{"compound": "NbW", "space_group": "Cmme", "system": "(010) surface, 6.9 Å film", "method": "SevenNet-l3i5 (machine-learned potential)", "surface energy [J/m2]": 2.77}
{"compound": "In3GaTeSe3", "space_group": "No. 8", "system": "two-dimensional structure, 1 layer thick", "method": "PBEsol+D3(BJ)", "remark": "doubtful: it includes the strain energy of another functional's geometry", "formation energy [eV/atom]": -0.28}
{"compound": "Cd2SiO4(0 1 0) surface", "space_group": "No. 55", "system": "film thickness 14.6 Å", "method": "DFT-r2SCAN", "calculated band gap [eV]": 1.11}
{"compound": "Ta2O5(0 1 0) surface", "space_group": "No. 65", "system": "film thickness 13.0 Å", "method": "DFT-PBEsol", "electron affinity [eV]": 4.72, "observed": "Ta2O5 (phase not stated): electron affinity 3.3 eV"}
{"compound": "wilkmanite (Ni3Se4)", "space_group": "C2/m", "system": "(001) surface, 15.8 Å film", "method": "BLYP", "density of states within about 0.2 eV of the Fermi level [states/eV per atom]": 0.684}
{"compound": "IrRh2Sn", "space_group": "I4/mmm", "system": "(100) surface, 4.0 Å film", "method": "DFT-PBE", "density of states within about 0.2 eV of the Fermi level [states/eV per atom]": 1.170}
{"compound": "alpha-SnO", "space_group": "No. 129", "method": "PBE+D3(BJ)", "volume [Å³/atom]": 17.5, "observed": "volume 17.48 Å³/atom (diffraction)"}
{"compound": "fluorite-type CoSi2", "system": "substitutional platinum impurity at the cobalt site (Pt(Co)), 1 out of 8", "method": "DFT-r2SCAN", "substitution energy [eV]": -0.17}